## PbZnTe2 (space group R3m), -1% biaxial strain in the (0001) plane
HSE06+D3 results
calculated smallest direct gap: 1.311 eV
strain energy: 1.566 meV per atom
mean in-plane stress σ∥ (positive = tensile): -0.691 GPa

## CsAlAsH (space group P3m1)
TM results
calculated smallest direct gap: 2.179 eV

## Ge3SiC4 (space group P-6m2, hexagonal)
HSE06 results
calculated smallest direct gap: 2.261 eV

## Be2Zn3S5 (space group R3m), at 10 GPa
r²SCAN results
calculated smallest direct gap: 3.769 eV

## CaLa2O4 (space group Fd-3m)
CAM-B3LYP results
calculated smallest direct gap: 8.563 eV
shear modulus (VRH average): 41.75 GPa
isotropic Young's modulus in the Voigt–Reuss–Hill (VRH) scheme: 109.5 GPa
second-order elastic constant C11: 144.4 GPa
second-order elastic constant C12: 72.61 GPa
second-order elastic constant C44: 46.20 GPa

## K3Cs3Sb2 (space group R-3m, rhombohedral)
HSE06 results
calculated smallest direct gap: 0.166 eV

## Ba2KO6I (space group R-3, rhombohedral), -0.8% uniaxial strain along [11-20]
HSE06 results
remark: doubtful: the cells may differ in a second way, such as a distortion that only some of them made, so their differences needn't come from the stated change
calculated smallest direct gap: 5.173 eV
strain energy: -0.109 meV per atom
axial stress under uniaxial loading (tensile positive): 0.220 GPa

## cubic TaPb2ScO6
vdW-DF-C09 results
calculated smallest direct gap: 2.534 eV

## VAg3SSe3 (space group R3m, rhombohedral)
r²SCAN results
calculated smallest direct gap: 0.968 eV

## SrCaLa4O8 (space group Amm2)
HSE06 results
calculated smallest direct gap: 4.097 eV

## pyrite-type MgSe2
HSE06@PBE results
calculated smallest direct gap: 2.745 eV

## WIn6O12 (space group R-3, rhombohedral)
HSE06@PBE results
calculated smallest direct gap: 3.653 eV

## Ca3GeO (space group Imma, orthorhombic), +1% uniaxial strain along [100]
HSE03 results
calculated smallest direct gap: 0.453 eV
lab value: unstrained Ca3GeO (Imma): band gap 0.8 eV (powder, diffuse reflectance)

## Cd4Pb2Se3Te3 (space group Cm, monoclinic)
GW (G₀W₀@r2SCAN) results
calculated smallest direct gap: 1.773 eV

## trifluoromethyl iodide (space group Cmc2_1, orthorhombic), -1.5% biaxial strain in the (010) plane
r2SCAN+D3(BJ) results
calculated smallest direct gap: 3.440 eV

## gallium(III) nitride (space group R3m, rhombohedral), on the lattice of AlN
r²SCAN results
calculated smallest direct gap: 2.829 eV
lab value: unstrained GaN (2H, P63mc): band gap 3.44 eV (direct)